Calculations on magnesium silicide (111) (space group No. 225) (7.3 Å thick film) with PBEsol yield an electron affinity of 2.79 eV.
With vdW-DF, we obtain for K4PtPd (space group No. 166) (remark: doubtful: it includes the strain energy of another functional's geometry) a formation energy of -0.18 eV per atom.
With PBEsol+D3, we obtain for GaAlS3 (100) (space group No. 12) (7.6 Å thick film) (remark: doubtful: it includes the strain energy of another functional's geometry) a surface energy of 0.40 J/m².
Calculations on Re2AlB2 (110) (space group No. 65) (5.8 Å thick film) with LDA yield a mean distance to the nearest neighbour of 2.027 Å, a distance between the film's outermost nuclei of 4.570 Å and a shortest distance between two atoms of 1.698 Å.
With LDA, we obtain for an atomically thin sheet of α-germanium monoselenide (1L nanosheet) a mean electron effective mass of 0.20 electron masses.
With r2SCAN, we obtain for a V_Ti⁰ center in ordered Hf0.5Zr0.25Ti0.25O2 (space group No. 82) (48 atoms/cell) a net spin moment of the cell of 4 μB and a largest spin moment on one atom of 0.751 μB.
In the lab, HfO2 (P21/c) shows a volume of 11.53 Å³/atom (diffraction). Calculations on monoclinic HfO2 (space group P21/c) with MACE-MPA-0 (machine-learned potential) yield a volume of 11.8 Å³ per atom.
With r2SCAN, we obtain for α-LiSiNO (100) (13.1 Å thick film) a surface energy of 1.76 J/m².
Calculations on the (11-20) surface of CuPt-ordered InAlP2 (space group R3m) (6.1 Å film) with PBE+D3(BJ) (remark: doubtful: it includes the strain energy of another functional's geometry) yield a surface energy of 0.97 J/m².
With PET-OMAD-S (machine-learned potential), we obtain for the (110) surface of zinc-blende GaSb (space group F-43m) (13.0 Å film) a surface energy of 0.52 J/m².
Calculations on TiTaNbMo3 (010) (space group No. 35) (6.8 Å thick film) with PET-OMat-S (machine-learned potential) yield a surface energy of 2.30 J/m².
Calculations on Ga2AlAs3 (space group Cm) (under -1.6% of biaxial strain in the (10-10) plane ({211} on the underlying cubic axes)) with PBE yield a calculated widest gap near the Fermi level of 0.578 eV and a calculated gap between filled and empty levels of 0.578 eV.
With PBEsol, we obtain for CdHgZnTe3 (space group No. 5) (remark: doubtful: it relaxed to a cell whose proportions differ from the given one's by over 8%) a volume of 32.1 Å³ per atom.
With r2SCAN, we obtain for the (010) surface of Mg3NiC4 (space group Immm) (8.6 Å film) an electron affinity of 3.57 eV.
With MACE-MPA-0 (machine-learned potential), we obtain for WMo2Si6 (space group No. 71) a bulk modulus of 268 GPa.
With LDA, we obtain for ilmenite-type magnesium metagermanate (11-20) (space group No. 148) (4.9 Å thick film) a mean distance to the nearest neighbour of 1.856 Å, a distance between the film's outermost nuclei of 4.214 Å and a shortest distance between two atoms of 1.792 Å.